Within PBEsol, Ba3Lu2O6 (barium lutetium oxide) (space group I4/mmm) (remark: without LO-TO splitting) is found to have a top optical phonon of 578 cm-1. ordered GeAs0.25P0.75 (space group I4mm) (under 9 GPa) was studied in r²SCAN (remark: without LO-TO splitting), where its top optical phonon equals 361 cm-1. Within SevenNet-l3i5 (machine-learned potential), MgSrZn2O4 (space group I-42m) (remark: without LO-TO splitting) is found to have a top optical phonon of 531 cm-1. Within r²SCAN, SnHfSiGeO7 (space group P1) (-1.2% uniaxial strain along [001]) (remark: without LO-TO splitting) is found to have a top optical phonon of 952 cm-1. ScInCdSe3 (scandium indium cadmium selenide) (space group Cmcm) (in the unit cell of ScInZnSe3) was studied in r²SCAN (remark: without LO-TO splitting), where its top optical phonon equals 263 cm-1. InNbO4 (indium niobium oxide) (space group C2/m) was studied in r²SCAN (remark: without LO-TO splitting), where its top optical phonon equals 945 cm-1. As measured, InNbO4 (P2/c) has a highest zone-centre phonon of 817 cm⁻¹ (powder, Raman spectroscopy). Au4CuSn3 (space group Pmm2) was studied in PBEsol (remark: without LO-TO splitting), where its top optical phonon equals 181 cm-1. Within PBEsol, ZrAg5 intermetallic (space group Cmmm) (remark: without LO-TO splitting) is found to have a top optical phonon of 174 cm-1. PtSiGe (space group Pmn21) was studied in HSE12 (remark: without LO-TO splitting), where its top optical phonon equals 406 cm-1. In2CdF4 (indium cadmium fluoride) (space group I4/mmm) (+3.6% biaxial (001) strain at constant perpendicular cell length) was studied in r²SCAN+rVV10 (remark: without LO-TO splitting), where its top optical phonon equals 357 cm-1. Within PBEsol, KLiSe6At2 (space group R3) (remark: without LO-TO splitting) is found to have a top optical phonon of 351 cm-1. Within PBEsol, Na2CdSTe (space group P3m1) (sheared by +3.38% between the [1-100] and [0001] axes) (remark: without LO-TO splitting) is found to have a top optical phonon of 252 cm-1. YInSTe (space group R3m) was studied in PBEsol (remark: without LO-TO splitting), where its top optical phonon equals 228 cm-1. Sn3Zn2SeSTe3 (space group Cm) (on the lattice of Pb3Zn2SeSTe3) was studied in PBEsol (remark: without LO-TO splitting), where its top optical phonon equals 316 cm-1. Within HSE12, CuNi3In4 intermetallic (space group Im-3m) (remark: without LO-TO splitting) is found to have a top optical phonon of 199 cm-1. ordered Mg0.2Hg0.8S0.8Se0.2 (space group R3m) (biaxially strained by -1.6% in the (0001) plane) was studied in r²SCAN (remark: without LO-TO splitting), where its top optical phonon equals 364 cm-1.